Calculated properties

According to rigid-ion Morse (force field), ZrTiO4 (P-4m2) (at 10 GPa) (remark: without LO-TO splitting) has a highest zone-center phonon frequency of 916 cm-1. When ZrTiO4 (alloy, Pbcn) at ambient pressure is measured, the highest zone-centre phonon is 799 cm⁻¹ (Raman spectroscopy).

At the PBEsol level, orthorhombic RhIrO4 (Cmmm) (under 12 GPa) (remark: without LO-TO splitting) shows a highest zone-center phonon frequency of 808 cm-1.

At the PET-OMat-S (machine-learned potential) level, Ca3AsSb (Pm-3m) (-2.4% uniaxial strain along [110]) (remark: without LO-TO splitting) shows a highest zone-center phonon frequency of 314 cm-1.

According to PBE, RuNiAl2 (P4/mmm) (+1.6% biaxial strain in the (001) plane, other dimensions held) (remark: without LO-TO splitting) has a highest zone-center phonon frequency of 367 cm-1.